DFT results

compound; space group; system; theory; average volume per atom [Å^3/atom]; measured
BaTi2AlO6; Cm; +1% uniaxial strain along [001]; r2SCAN; 11.2; -
SbO2; I41/amd; -; PET-OMAD-S (machine-learned potential); 15.5; SbO2 (Pna21): volume = 12.90 Å³/atom (diffraction)
Ti4PbC2Se; P-6m2; -; PBEsol; 14.1; -
orthorhombic MgCdHgS3; No. 21; -; rMS-RPBEl; 25.4; -
tetragonal Fe4Ni3; No. 139; -2.4% uniaxial strain along [001]; PET-OMat-S (machine-learned potential); 11.2; -
cubic Ba2PdS; No. 227; -; r2SCAN; 33.8; -
gamma''-NbNi3; I4/mmm; +2% uniaxial strain along [001]; PBEsol; 12.0; unstrained NbNi3 (I4/mmm): volume = 12.14 Å³/atom (diffraction)
tetragonal BaAl2ZrO6; No. 123; -; LAK; 10.7; -
ilmenite-type MgGeO3; R-3; -1% uniaxial strain along [1-100]; HSE06; 9.6; unstrained MgGeO3 (R-3): volume = 9.67 Å³/atom (diffraction)
TiCo4Ge3; I4/mmm; -; PBEsol; 11.9; -
tetragonal Cu5Cd2Al; No. 139; -; vdW-DF3-opt2; 14.0; -
monoclinic CuGa2Te4; No. 5; -; r2SCAN; 29.3; -
chalcopyrite CuGaTe2; No. 122; +0.5% uniaxial strain along [110]; PBEsol; 26.8; -
rhombohedral CdAlAsTe; No. 160; -; LDA; 27.2; -
InGa4P2N2Sb; Cm; -; PET-OMAD-S (machine-learned potential); 18.3; -
TiSb; P213; -; HSE06; 19.2; TiSb (P63/mmc): volume = 22.91 Å³/atom (diffraction)
tetragonal Cu6Si; No. 123; -; LDA; 12.0; -
orthorhombic PNS2Cl6; No. 71; -; HSE06+D3; 24.9; -
tetragonal MgPt8; No. 139; -; r2SCAN; 15.2; -
marcasite-type RuN2; -; -; PBEsol; 8.8; -
trigonal NaLi2AcP2; No. 164; -1.6% uniaxial strain along [0001]; HSE06; 19.9; -
hexagonal Ti5Ge3Se; No. 193; -; r2SCAN; 16.0; -
RuPt2Ni2Ga5; P4mm; at 6 GPa; r2SCAN; 13.0; -
tetragonal LuZrInAl; No. 99; -; PET-OMAD-S (machine-learned potential); 21.2; -
orthorhombic BaAgAlGa2; No. 44; -; PBEsol; 22.2; -
monoclinic Pb2HgS2Cl2; No. 12; -; SCAN+rVV10; 28.3; -
orthorhombic TiNb5NiPt; No. 25; -; SevenNet-0 (machine-learned potential); 17.1; -
PuIn3; Pm-3m; -; MACE-MPA-0 (machine-learned potential); 25.4; -
CuNbO3; P21/c; +1% biaxial strain in the (001) plane; MACE-MPA-0+D3(BJ) (machine-learned potential); 11.5; unstrained CuNbO3 (C2/m): volume = 13.54 Å³/atom (diffraction)
TaPt4S7Se3; P3m1; -; r2SCAN+D3(BJ); 19.8; -
B2 PbSe; -; -; PBEsol; 25.5; PbSe (Fm-3m): volume = 28.45 Å³/atom (120 K, diffraction)
hexagonal Al4SiC4; -; at 4.5 GPa; PBEsol; 11.0; Al4SiC4 (P63mc) at ambient pressure: volume = 11.20 Å³/atom (298 K, diffraction)